{"formula": "ilmenite-type AgBiO3", "xc": "r2SCAN meta-GGA", "volume per atom [Å³ per atom]": 14.7, "observed": "volume = 14.81 Å³/atom (diffraction)"}
{"formula": "CaMgSi", "sg": "P4/nmm", "xc": "r2SCAN with independent particles and G0W0's gap", "remark": "on G0W0's gap", "theoretical maximum solar cell efficiency for a film 500 nm thick [%]": 18.1, "absorption coefficient at 1064 nm [per μm]": 4.28}
{"formula": "F2O3Rb6Te2", "sg": "P3m1, trigonal", "xc": "r2SCAN meta-GGA", "enthalpy of formation [eV/atom]": -1.86}
{"formula": "ReRuTa2", "sg": "Fm-3m, cubic", "xc": "r2SCAN meta-GGA", "crystal density [g/cm³]": 16.91, "formation energy ΔE_cp relative to the most competing phases [meV/atom]": 32, "cohesion energy [eV/atom]": 7.88, "D(E_F) [per eV per atom]": 0.64}
{"formula": "SrCaGa6", "sg": "I-4m2", "xc": "r2SCAN+rVV10, from the Fermi surface", "mean plasma frequency [eV]": 3.71}
{"formula": "GaGeIr", "sg": "F-43m, cubic", "case": "wavelength: 800, thickness: 10", "xc": "PBEsol, for the best-conducting or the mean polarisation", "lowest plasmon resonance energy (max-conductivity or avg. polarization) [eV]": 18.90}
{"formula": "Y2Cl3", "sg": "C2/m", "xc": "r2SCAN+rVV10", "remark": "without LO-TO splitting", "highest Γ-point phonon frequency [cm⁻¹]": 267}
{"formula": "tetragonal KN3", "xc": "r2SCAN meta-GGA", "crystal density [g/cm³]": 2.07, "formation energy ΔE_cp relative to the most competing phases [meV/atom]": -41, "cohesion energy [eV/atom]": 4.00, "observed": "density = 2.038 g/cm³"}
{"formula": "Br2GeLa2", "sg": "P-3m1, trigonal", "xc": "HSE06 hybrid DFT", "calculated smallest valence-to-conduction band separation at the same k-point [eV]": 0.81}
{"formula": "Y2PaC2H3", "sg": "R-3m, rhombohedral", "xc": "r2SCAN meta-GGA", "volume per atom [Å³ per atom]": 12.5}
{"formula": "PtZnSn", "sg": "R-3m", "xc": "r2SCAN+rVV10", "enthalpy of formation [eV/atom]": -0.43}
{"formula": "Ag2O4W", "sg": "Pmn21, orthorhombic", "xc": "r2SCAN meta-GGA", "calculated energy band gap [eV]": 1.58, "observed": "Ag2O4W (Fd-3m): band gap = 3.21 eV (powder, diffuse reflectance)"}
{"formula": "AuNaSi", "sg": "P-6m2, hexagonal", "xc": "r2SCAN meta-GGA", "crystal density [g/cm³]": 7.09, "cohesion energy [eV/atom]": 3.27, "D(E_F) [per eV per atom]": 0.251}
{"formula": "Ga3Re2Sc3", "sg": "P63/mcm, hexagonal", "xc": "DFT (PBE)", "net spin moment [Bohr magnetons per atom]": 0.00}
{"formula": "Br4Rb2Sn", "sg": "P4/mmm, tetragonal", "xc": "r2SCAN+rVV10", "volume per atom [Å³ per atom]": 38.8}
{"formula": "Ra2LuTaO6", "sg": "Fm-3m", "xc": "r2SCAN meta-GGA", "electron effective mass m* [m0]": 0.69}